Simulation summary

The (11-20) facet of rhombohedral ordered Sc0.5In0.5N (space group R-3m) (9.9 Å thick film) was studied in hybrid DFT (HSE06), where its ionisation energy equals 4.82 eV.

Within PBE+D3(BJ), an isolated sheet of rhombohedral Bi1 Sb1 Te3 (space group R3m) (1-layer) is found to have an ionisation energy of 5.10 eV.

Within DFT (LDA), the (010) surface of monoclinic ZrO2 (space group P21/c) (10.5 Å film) is found to have an ionisation energy of 3.75 eV.

The (100) facet of tetragonal Al2 As3 In1 (space group I-4m2) (6.1 Å thick film) was studied in DFT (LDA), where its ionisation energy equals 5.31 eV.

Within HSE06@PBE, an isolated sheet of trigonal S1 Se1 Sn1 (space group P3m1) (2-layer slab) is found to have an ionisation energy of 6.72 eV.

Within rev-vdW-DF2, a neutral Ge vacancy defect (Vac_Ge) in a sheet of germanium monohydride (calculated in a cell of 36 atoms) is found to have an ionisation energy of 4.58 eV.

Within DFT (PBEsol), the (100) facet of tetragonal As3 Ga1 In2 (space group I-4m2) (4.2 Å thick film) is found to have an ionisation energy of 5.06 eV.

The (110) facet of cubic cadmium telluride (11.7 Å thick film) was studied in revPBE, where its ionisation energy equals 5.19 eV. Measurements on it find an ionisation energy of 5.8 eV ((110) face).

Within DFT (PBE), the (010) surface of Pb5S4Se (space group C2/m) (8.6 Å film) is found to have an ionisation energy of 4.67 eV.

The (11-20) surface of Zn4S3Se (space group P3m1) (9.6 Å film) was studied in r²SCAN+D3(BJ)-ATM, where its ionisation energy equals 6.20 eV.

Within r²SCAN+D3(BJ), a sheet of ZrSe3 (space group P21/m) (2 layers) is found to have an ionisation energy of 5.60 eV.

Within WC, the (100) facet of orthorhombic Cr1 O4 Ti1 (space group Pmn2_1) (7.3 Å thick film) is found to have an ionisation energy of 5.28 eV.

An isolated sheet of orthorhombic tin monoxide (space group Pmn2_1) (1-layer) was studied in PBE+D3(BJ), where its ionisation energy equals 5.40 eV. As measured, SnO (P4/nmm) has an ionisation energy of 4.65 eV (film, p-type, measured in air, photoelectron spectroscopy in air).

The (110) surface of Pb3S2Se (space group I4/mmm) (9.0 Å film) was studied in PBE0@PBE, where its ionisation energy equals 5.02 eV.

An isolated sheet of ordered W0.5Mo0.5Te0.5Se1.5 was studied in HSE06@PBE, where its ionisation energy equals 5.12 eV.

Within PBE+D3(BJ), an isolated sheet of monoclinic ordered W0.5Mo0.5S1.5Se0.5 (space group Cm) (2-layer slab) (remark: doubtful) is found to have an ionisation energy of 5.62 eV.

The (11-20) facet of β-Zr2N2S (7.1 Å thick film) was studied in DFT (PBE), where its ionisation energy equals 5.52 eV.

Within DFT (LDA), the (001) surface of BaAg2TiSe4 (space group I222) (4.2 Å film) is found to have an ionisation energy of 5.71 eV.

The (001) facet of orthorhombic As1 Cd1 (space group Pbca) (12.3 Å thick film) was studied in DFT (PBE), where its ionisation energy equals 4.48 eV.

Within vdW-DF-cx, the (001) facet of cubic magnesium oxide (space group Fm-3m) (10.5 Å thick film) is found to have an ionisation energy of 5.05 eV. In experiments on MgO (Fm-3m), the ionisation energy is 6.7 eV (MIES).

Within PBE+D3(BJ), an isolated sheet of rhombohedral Ge1 Se6 Sn2 (space group R-3) (3-layer slab) is found to have an ionisation energy of 5.79 eV.

The (11-20) facet of hexagonal As1 K1 Mg1 (space group P6_3mc) (4.5 Å thick film) was studied in DFT (PBE), where its ionisation energy equals 2.83 eV.

Within DFT (PBEsol), the (11-20) facet of rhombohedral La2 Mg1 O6 Ti1 (space group R-3) (11.1 Å thick film) is found to have an ionisation energy of 6.06 eV.

The (11-20) surface of wurtzite HgSe (space group P63mc) (10.9 Å film) was studied in DFT (r2SCAN), where its ionisation energy equals 5.56 eV. In the lab, HgSe (F-43m) shows an ionisation energy of 5.8 eV (photoelectric threshold).

The (100) facet of orthorhombic ordered Ge0.5Sn0.5O2 (space group Cmmm) (9.8 Å thick film) was studied in DFT (PBE), where its ionisation energy equals 7.72 eV.

A (100) film of RbGaF4 (about 7 Å thick (on the ordered crystal's own axes), with Cl for the outermost F) was studied in DFT (LDA), where its ionisation energy equals 8.19 eV.

An isolated sheet of germanium selenide was studied in HSE03, where its ionisation energy equals 4.75 eV.

The (11-20) facet of trigonal Hg1 N2 Ti1 (space group P3m1) (5.1 Å thick film) was studied in DFT (PBE), where its ionisation energy equals 4.62 eV.

Within DFT (PBEsol), the (10-10) surface of wurtzite ZnO (space group P63mc) (5.6 Å film) is found to have an ionisation energy of 5.89 eV. Experiment gives it an ionisation energy of 7.82 eV ((10-10) face).

The (110) facet of chalcopyrite NaPN2 (space group I-42d) (10.5 Å thick film) was studied in DFT (LDA), where its ionisation energy equals 5.50 eV.

The (010) facet of monoclinic strontium zinc tungstate (8.4 Å thick film) was studied in DFT (r2SCAN), where its ionisation energy equals 6.05 eV.

The (100) surface of LiBiSeTe (space group Pmn21) (6.7 Å film) was studied in DFT (PBEsol), where its ionisation energy equals 4.90 eV.